Computed values

Formula, Space group, System, Functional, Remark, Calculated energy gap [eV], observed
TiOF2, Cmmm, on the lattice of NbOF2, HSE06, -, 3.21, "unstrained TiOF2 (cubic, Pm-3m): band gap 2.97 eV (powder, UV-Vis diffuse reflectance)"
Ni₉GeSb₂, P4/mmm, under uniaxial strain of -1% in the [001] direction, PBEsol, -, 0.00, -
ZrS2I2, P-1, +1% biaxial strain in the (001) plane, rev-vdW-DF2, -, 1.14, -
MnCo4Ga5, P4/mmm, -, PBEsol, -, 0.00, -
CaSO, Imm2, -, HSE06, -, 2.69, -
Pd5ZnSb, P4/mmm, -, PBEsol, -, 0.00, -
ordered AgSnSi₀.₅Ge₀.₅Se₄, C2, -, vdW-DF2, -, 0.00, -
Ta₂CrSi₂C₅, P3m1, -, HSE06, doubtful, 0.00, -
Hf5TiRh8In2, P2/m, -, HSE06, -, 0.00, -
VZrS₂Se₂, P3̄m1, 3 GPa, LDA, -, 0.00, -
C₁₀H₆O₆, C2/c, 1.5 GPa, HSE06+D3, -, 3.31, -
vanadium disulfide, Pa3̄, -, HSE06+D3(BJ), -, 2.36, -